Computed values

When monoclinic SrTlO2Br in P21/m is calculated with DFT-PBEsol, the lowest optical phonon at the zone centre (negative if imaginary) is 50.85 cm⁻¹, the mean electronic relative permittivity is 3.805 and the long-wavelength refractive index (mean over directions) is 1.951.

When monoclinic Fe3Pt6MnNi2 in C2/m is calculated with DFT (r2SCAN) (remark: not the ground state), the volume is 13.9 Å³ per atom.

When monoclinic Y3Au4Ga2(0 0 1) in C2/m (d_slab = 7.7 Å) is calculated with hybrid DFT (HSE06), the computed band gap is 0.00 eV.

When Ru-site Mn in monoclinic RuCo2NiAl4 in C2 (1 in every 4 substituted) is calculated with DFT-PBEsol, the density of states within about 0.4 eV of the Fermi level is 0.486 states/eV per atom, the spin polarisation near the Fermi level is -12.65 %, the net spin moment of the cell is 1.996 μB and the largest spin moment on one atom is 2.111 μB.

We ran DFT-PBEsol on Ba-site Y (site 2 of 2) in hexagonal BaFeO3 (1 in every 6 substituted) and found that its density of states within about 0.4 eV of the Fermi level is 0.332 states/eV per atom, its spin polarisation near the Fermi level is -65.49 %, its net spin moment of the cell is 19 μB and its largest spin moment on one atom is 3.397 μB.

We ran vdW-DF2 on tetragonal ordered TiIn0.5Al0.5 in P4/mmm and found that its volume is 18.6 Å³ per atom.

When a neutral missing Fe atom in tetragonal Ta3Nb4Fe in P4/mmm (32-atom supercell) is calculated with PBEsol+DMFT, the largest lasting moment of a d shell in the paramagnet is 0.798 μB and the largest instantaneous moment of a d shell is 1.997 μB.

We ran DFT (LDA) on orthorhombic InAu3Sn(1 0 0) in Pmmn (d_slab = 7.4 Å) and found that its computed band gap is 0.00 eV.

When beta-As2Te3 is calculated with r2SCAN+D3(BJ), the computed band gap is 0.27 eV. Measurements on As2Te3 (C2/m) find a band gap of 0.43 eV.

When the (110) surface of MnPd3Al4 in P4/mmm (8.4 Å film) is calculated with HSE12 (remark: doubtful), the work function is 4.73 eV.

We ran r2SCAN+SOC on monoclinic Ca3Ir2Ge4(0 1 0) in C2/m (d_slab = 4.3 Å) (remark: doubtful: it includes the strain energy of another functional's geometry) and found that its surface energy is 1.06 J/m².

We ran DFT-PBEsol on In-site Sn in cubic Yb3InC in Pm-3m (1 in every 8 substituted) and found that its density of states within about 0.4 eV of the Fermi level is 5.409 states/eV per atom.

We ran DFT (r2SCAN) on B-site Ga in trigonal Mg2B in P-3m1 (1 in every 18 substituted) and found that its density of states within about 0.4 eV of the Fermi level is 0.291 states/eV per atom.

We ran DFT-PBEsol on cubic Pd7Ag in Fm-3m and found that its density of states within about 0.4 eV of the Fermi level is 1.366 states/eV per atom.

We ran rVV10 on monoclinic NbPtS3Se in Pm and found that its density of states within about 0.4 eV of the Fermi level is 0.427 states/eV per atom, its shear modulus (Hill average) is 29.40 GPa, its Young's modulus (Hill average) is 73.82 GPa and its Poisson's ratio (Hill average) is 0.256.

When monoclinic Mg2YGa4(0 0 1) in C2/c (d_slab = 8.7 Å) is calculated with HISS, the work function is 3.97 eV.

When MnCoPd2Ni8 in P-1 is calculated with SevenNet-l3i5 (machine-learned potential), the formation energy is 0.03 eV per atom.

When rhombohedral ordered Ba0.5Sr0.5Cl2 in R-3m is calculated with BLYP, the electron effective mass is 0.39 electron masses.

We ran DFT-PBEsol on the (100) surface of K2CdSbH in P21/m (14.1 Å film) and found that its electron affinity is 1.23 eV.

We ran HISS on Sn-site Pb (next to 4 S and 2 Se) in a sheet of HfSn2S3Se3 (16.7% Pb doping) and found that its electron affinity is 5.60 eV.

When cubic CaZnSn in F-43m is calculated with r2SCAN+D3(BJ)-ATM, the volume is 24.2 Å³ per atom. When CaZnSn (P63mc) is measured, the volume is 23.86 Å³/atom (diffraction).

When monoclinic CaLaAgTe3 in P21/m is calculated with SevenNet-l3i5+D3(BJ) (machine-learned potential), the volume is 29.9 Å³ per atom.

When orthorhombic MoCr(0 1 0) in Cmmm (d_slab = 10.7 Å) is calculated with optB86b-vdW, the work function is 4.76 eV.

When a neutral missing Ca atom in tetragonal CaAgAl6 in P4/mmm (32-atom simulation cell, with respect to the elemental phases) is calculated with SevenNet-l3i5 (machine-learned potential), the formation energy is 2.28 eV.